With DFT-r2SCAN, we obtain for a neutral Pd-on-Ca antisite (16-fold site) in Ca3Pd7Ag2 (space group C2/m) (36-atom cell) a mean radial shift ⟨Δr⟩ of the defect's first neighbours (negative if inward) of -0.091 Å and a greatest distance moved by any host atom of 0.763 Å.
Calculations on Mg replacing Ti in TiZr4Hf2Sc (space group P4/mmm) (on 1 of 4 sublattice sites) with DFT-PBEsol yield a ΔE_sub of -0.08 eV.
With vdW-DF3-opt2, we obtain for the neutral H interstitial in InHg2AgSe4 (space group I-42m) (32-atom cell, chemical potentials of the pure elements) (remark: doubtful: it includes the strain energy of another functional's geometry) an E_f of 1.12 eV.
Calculations on the (1 0 0) facet of Ga4NAs2Sb (space group I-42m) (slab thickness = 13.8 Å) with PET-OMat-S+D3(BJ) (machine-learned potential) yield a surface energy of 1.06 J/m2.
With Stillinger-Weber (force field), we obtain for HgCd2Se2Te (space group Imm2) (remark: without LO-TO splitting) an ω_max(Γ) of 247 cm⁻¹.
With MS-B86bl, we obtain for a neutral C vacancy (next to 3 Mo and 3 Nb) in Mo2NbTaC2 (space group P3m1) (24-atom simulation cell) a mean density of states in a window of roughly ±0.4 eV centred on E_F of 0.524 states/eV per atom.
Calculations on Mn replacing Zr in ZrCo2Si2 (space group I4/mmm) (on 1 of 5 sublattice sites) with DFT-r2SCAN yield a ΔE_sub of 2.70 eV.
Calculations on the (0 0 1) facet of V2TaSi6 (space group C222) (slab thickness = 6.4 Å) with PBEsol+DMFT yield a computed band gap of 0.00 eV.
With DFT-PBEsol, we obtain for the (0 0 1) facet of CuCo5Ti6 (space group Immm) (slab thickness = 12.5 Å) a mean density of states in a window of roughly ±0.2 eV centred on E_F of 0.932 states/eV per atom, a spin polarization P close to the Fermi level of 12.54 % and a maximum spin magnetic moment on a single atom of 0.457 μ_B.
With DFT-r2SCAN, we obtain for the (10-10) facet of InPt2Ca (space group P6_3/mmc) (slab thickness = 7.9 Å) (remark: doubtful) a mean density of states in a window of roughly ±0.2 eV centred on E_F of 0.416 states/eV per atom.
Calculations on the (0 1 0) facet of Ca2Sr3Ba4 (space group C2/m) (slab thickness = 10.0 Å) with DFT-HSE06 (remark: doubtful: it includes the strain energy of another functional's geometry) yield a surface energy of 0.34 J/m2.
With DFT-r2SCAN, we obtain for a neutral Co vacancy (site 1 of 2) in G-phase Al16Co7Ti6 (29-atom cell, chemical potentials of the pure elements) an E_f of 1.10 eV.
With SG4, we obtain for a neutral Ga vacancy in Zr4Ru5Ga (space group P4/mmm) (40-atom cell) a mean density of states in a window of roughly ±0.4 eV centred on E_F of 0.420 states/eV per atom.
Calculations on lithium orthotantalate (space group C2/m) with HSE03 yield a computed band gap of 3.79 eV. Experiment gives Li3TaO4 (alloy, Fm-3m) a band gap of 4.65 eV.
With HSE06+D3(BJ), we obtain for Sn substituting for In (site 4 of 4) in In4Se3S (space group Pmm2) (1 in 16) (remark: doubtful: a missing or small moment may come from starting with too little spin, or none) a net magnetic moment of the simulation cell (spin only) of 0.000 μ_B and a maximum spin magnetic moment on a single atom of 0.000 μ_B.
With r2SCAN+SOC, we obtain for the (110) surface of TaPdZn2 (space group P4/mmm) (6.1 Å film) (remark: doubtful: the k-mesh, or the interpolation on it, may be too coarse) an electron work function of 4.46 eV.
With DFT-r2SCAN, we obtain for Hf2Pt2AlBi (space group I-42d) a density ρ of 12.93 g/cm^3, a mean distance to the closest neighbouring atom of 2.664 Å, a length of lattice vector a of 6.327 Å, a c lattice constant of 12.61 Å and an average bond length from Hf to its 10 closest atoms of 2.992 Å.
With DFT-HSE06, we obtain for a (101) film of BaCaAsF (about 8 Å thick (on the ordered crystal's own axes), with Zn for the outermost Ca) an IP of 4.46 eV.
With DFT-HSE06, we obtain for Bi2HgRb2Cs2 (space group R-3m) (remark: doubtful) a hole effective mass (harmonic mean over directions) of 1.161 m0.
With DFT-PBEsol, we obtain for a neutral La vacancy (site 1 of 4) in Sn2ScLa9 (space group P4/mmm) (24-atom cell, chemical potentials of the pure elements) an E_f of 1.45 eV.
With PET-MAD-S 1.6 (machine-learned potential), we obtain for Cd4At7Cl (space group P1) a bulk elastic modulus of 11 GPa.
With DFT (LDA), we obtain for a two-dimensional crystal of Y2GeCl2 (space group P-3m1) (2 ML) (remark: doubtful: the gap is so narrow that the bands may be crossed or inverted) a computed E_g^dir of 0.465 eV.
Calculations on CuSiF6 (space group P-1) with RS-DDH yield a computed largest energy gap near the Fermi level of 5.897 eV, a computed E_gap (HOMO-LUMO) of 5.897 eV and a maximum spin magnetic moment on a single atom of 0.879 μ_B.
Calculations on the (11-20) facet of In4Ag2RhBa (space group R-3m) (slab thickness = 11.5 Å) with DFT-r2SCAN yield a surface energy of 0.64 J/m2.